Calculated properties

trigonal SnAuIn2 (P3m1)
functional: revPBE
remark: doubtful
Fermi-surface average of vF: 8.820 10⁵ m/s

trigonal AlGa2N3 (P3m1)
functional: B3LYP
calculated band gap: 4.0 eV
experiment: AlGa2N3 (alloy, P63mc): band gap = 4.09 eV (film, photoluminescence peak)

tetragonal ZnPb2SSe2 (I-4m2), at the lattice parameters of Cd2ZnSSe2
functional: PBE
remark: without LO-TO splitting
highest phonon wavenumber at q = 0 (without LO–TO splitting): 284 cm-1

hexagonal TaSiC2 (P6_3mc)
functional: PBE
remark: doubtful: it includes the strain energy of another functional's geometry
formation enthalpy: 0.1 eV atom⁻¹

trigonal AlAg2Co2As (P3m1), +4.5% strain along [0001], no Poisson relaxation
functional: optB86b-vdW
calculated band gap: 0.0 eV

B1 SrO
functional: PBEsol
electron band mass: 0.50 m_e
experiment: electron mass = 0.77 m_e (polaron, Hall mobility)

cubic CdFeCo2 (Fm-3m)
functional: SevenNet-0 (machine-learned potential)
average volume per atom: 13 Å³ per atom

trigonal Mo2W (P-3m1), +0.5% equibiaxial strain in (0001)
functional: LDA+SOC
DOS within ~0.2 eV of EF: 0.582 states/eV per atom
Fermi-surface average of vF: 7.181 10⁵ m/s

monoclinic Sn4Ni3 (C2/m), under biaxial strain of +1.6% in the (010) plane, other dimensions fixed
functional: PBE
DOS within ~0.2 eV of EF: 0.482 states/eV per atom
ΔE vs. the undeformed cell: 6.133 meV per atom
average in-plane stress (σxx + σyy)/2 (tensile > 0): 3.058 GPa

MgB2ZrO6 (R-3), -0.75% biaxial strain in the (0001) plane
functional: GLLB-SC
electron band mass: 2.18 m_e

WMoS2Se2 (P3m1), +3% biaxial strain in the (0001) plane
functional: CHGNet 0.3.0+D3(BJ) (machine-learned potential)
average volume per atom: 19 Å³ per atom

orthorhombic AlB7N8 (Pmm2)
functional: r2SCAN+D3(BJ)
average volume per atom: 9 Å³ per atom

rhombohedral HgCo4Mn2Ge (R-3m)
functional: PBE
unit cell dimension a: 4.127 Å
c-axis length: 20.51 Å
crystallographic density Dx: 10.19 g/cc
mean distance to the closest neighbouring atom: 2.440 Å

orthorhombic InAgOSe (I2_12_12_1)
functional: PBE
average volume per atom: 22 Å³ per atom

trigonal W2SSe3 (P3m1), uniaxially strained by -1.5% along [1-100]
functional: r²SCAN
hole effective mass mh* harmonically averaged over directions: 0.765 m_e

orthorhombic NiCoIrSi6 (Imm2)
functional: MACE-MPA-0 (machine-learned potential)
polycrystalline shear modulus in the Voigt-Reuss-Hill approximation: 45.35 GPa
modulus of elasticity (Hill average): 125.0 GPa

Pb4SSe2Te (Cm), -1.5% biaxial strain in the (100) plane
functional: PBEsol
unit cell dimension a: 14.62 Å
b-axis length: 4.275 Å
c-axis length: 7.392 Å
crystallographic density Dx: 8.358 g/cc
mean distance to the closest neighbouring atom: 3.004 Å
minimum first-shell distance around Se: 3.022 Å

InAgCs2Cl6 double perovskite
functional: PBEsol
unit cell dimension a: 10.38 Å
crystallographic density Dx: 4.163 g/cc
mean distance to the closest neighbouring atom: 2.772 Å
experiment: a = 10.481 Å (cubic double perovskite (elpasolite), powder XRD)

RuCoNi (P3m1), +3% biaxial strain in the (0001) plane, other dimensions held
functional: PBEsol
DOS within ~0.2 eV of EF: 1.517 states/eV per atom
Fermi-surface average of vF: 2.823 10⁵ m/s
spin polarization near the Fermi level: -18.92 %
maximum local spin moment: 1.487 μ_B
ΔE vs. the undeformed cell: 37.59 meV per atom
average in-plane stress (σxx + σyy)/2 (tensile > 0): 16.23 GPa

trigonal Bi2CdSb2Te7 (P3m1), at the lattice parameters of PbBi2Sb2Te7
functional: HSE06@PBE
calculated band gap: 0.5 eV

cubic NbHfCaNaO6 (F-43m)
functional: MACE-MPA-0 (machine-learned potential)
formation enthalpy: -3.0 eV atom⁻¹

Hf2VSe6, sheet, +1% biaxial strain in its plane
functional: PW91
DOS within ~0.2 eV of EF: 0.547 states/eV per atom
spin polarization near the Fermi level: 84.41 %
maximum local spin moment: 1.224 μ_B

orthorhombic MoW (Cmmm), +2.4% equibiaxial strain in (100)
functional: EAM (force field)
remark: without LO-TO splitting
highest phonon wavenumber at q = 0 (without LO–TO splitting): 246 cm-1

GeSb2Se4, two-dimensional crystal
functional: LDA
remark: doubtful: the gap is so narrow that the bands may be crossed or inverted
calculated lowest direct bandgap: 0.378 eV